Simulation summary

crystal, space group, system, lab value, functional, volume [Å³/atom]
Sn3Ge5Se7Te, Pm, -, -, DFT-LDA, 23.9
Ga2AlAs3, Cm, -, -, PET-OMat-S (machine-learned potential), 23.7
Nb3Mo3PtAl, R3, -, -, SevenNet-l3i5 (machine-learned potential), 16.6
AgCu3O2, R-3m, P = 8 GPa, -, vdW-DF-cx, 13.0
ZrWGe4, P2, +1% biaxial strain parallel to (001), -, PET-MAD-S 1.6 (machine-learned potential), 16.7
BaSrCd10, P6/mmm, -, -, GGA-PBEsol, 24.5
SiC, Pmma, P = 2 GPa, "SiC (24-layer polytype, R3m) at ambient pressure: volume 10.37 Å³/atom (diffraction)", r²SCAN+D4, 10.4
FePtPdNi, P2/m, +1.5% [100] uniaxial strain, -, GGA-PBE, 13.7